1. Mg2SiS4 in P-3m1: MACE-MPA-0 (machine-learned potential) single-crystal elastic constant C44 24.91 GPa, ν_VRH 0.315, polycrystalline longitudinal sound velocity 5.882 km/s, polycrystalline transverse sound velocity 3.057 km/s, Debye temperature from elastic constants 372.8 K
2. TlRbK2Cl4 in P2/m: PBEsol bulk modulus K 19 GPa
3. Ti2NbHfSi4 in Pmmm, No. 47: SCAN density of electronic states g(E) within roughly 0.2 eV on either side of the Fermi level 0.507 states/eV per atom
4. TiSi in P4/mmm, on the lattice of TiAl: r2SCAN mean magnitude of the group velocity on the Fermi surface 4.582 10⁵ m/s, single-crystal elastic constant C11 185.8 GPa, single-crystal elastic constant C12 7.04 GPa, single-crystal elastic constant C13 49.86 GPa, single-crystal elastic constant C33 166.3 GPa, single-crystal elastic constant C44 41.54 GPa
5. TaNbPd4 in Cmmm, No. 65: HSEsol average volume per atom 15 Å^3/atom
6. MoNi7 in P-6m2, No. 187: SevenNet-l3i5 (machine-learned potential) Voigt–Reuss–Hill shear modulus 65.29 GPa, Hill Young's modulus EH 178.5 GPa, single-crystal elastic constant C11 310.2 GPa, single-crystal elastic constant C12 185.4 GPa, single-crystal elastic constant C13 164.0 GPa, single-crystal elastic constant C33 364.6 GPa
7. MnRu2Li in R-3m, No. 166, pressure: 9 GPa: PBEsol average volume per atom 11 Å^3/atom
8. NbPdAg in I4mm, No. 107, same cell size and shape as ZrPdAg: rMS-RPBEl (remark: doubtful: the average over energy may be far from the value at the Fermi level itself, and can even change the other way) density of electronic states g(E) within roughly 0.2 eV on either side of the Fermi level 0.624 states/eV per atom
9. Al4ZrGeS10 in Amm2, No. 38, (100) biaxial strain, ε = +0.5%: PBEsol average volume per atom 21 Å^3/atom
10. FeGe2 in I4/mcm, No. 140, shear strain of +1.5% between the [110] and [001] directions: AM05+SOC theoretical electronic band gap 0.0 eV [lab value: unstrained FeGe2 (I4/mcm): band gap 0 eV (metallic, no gap)]
11. InAlS2 in Cm, No. 8: PBEsol bulk modulus K 25 GPa
12. WMnGaC in P-6m2, No. 187: PBEsol density of electronic states g(E) within roughly 0.2 eV on either side of the Fermi level 0.598 states/eV per atom, spin polarisation near the Fermi level -16.64 %, maximum local spin moment 1.435 μ_B
13. TaPt3Se8 in C2/m, No. 12, under uniaxial strain of -1.6% in the [001] direction: HSE06+D3(BJ) theoretical electronic band gap 0.0 eV
14. LiC2N3 in Cmcm, No. 63: rVV10 (remark: without LO-TO splitting) highest optical phonon frequency at Γ 2281 cm-1
15. YTi2Co3 in P4/mmm, No. 123: EV93 (remark: doubtful) density of electronic states g(E) within roughly 0.2 eV on either side of the Fermi level 0.916 states/eV per atom
16. RbUF6 in R-3, No. 148: PBEsol heat of formation -3.4 eV/atom [lab value: RbUF6 (C2/m): formation enthalpy -2720 kJ/mol (298.15 K, solution calorimetry)]